| compound | space group | method | computed band gap [eV] | measured |
|---|---|---|---|---|
| KNaTe | Pnma | HSE06 | 2.82 | - |
| LiYbSb | F$\bar{4}$3m | r2SCAN | 0.00 | - |
| Tl$_2$Mg(CO$_3$)$_2$ | R$\bar{3}$m | DD-r²SCANH with spin-orbit coupling | 5.58 | - |
| CsPbInSe3 | Cmcm | HSE06 | 1.54 | - |
| Li3FeNbO5 | Cm | HSE06 | 2.26 | - |
| Cu$_4$TiS$_4$ | R3m | PBE | 0.38 | - |
| K$_2$Ta$_3$Cl$_9$ | C2/m | rev-vdW-DF2 | 1.41 | - |
| Li$_2$HgSb | P4/nmm | r2SCAN | 0.00 | - |
| europium(II) sulfate (EuSO$_4$) | P2$_1$/c | r2SCAN | 1.68 | - |
| B$_2$O$_2$NH | Cc | HSE06 | 6.78 | - |
| bismuth telluroiodide (BiTeI) | P3m1 | HSE06 | 1.60 | band gap 0.36 eV (trigonal polar layered, optical spectroscopy) |
| Ba$_9$Sr$_{11}$O$_{20}$ | R$\bar{3}$m | GW (G0W0@r²SCAN) | 3.79 | - |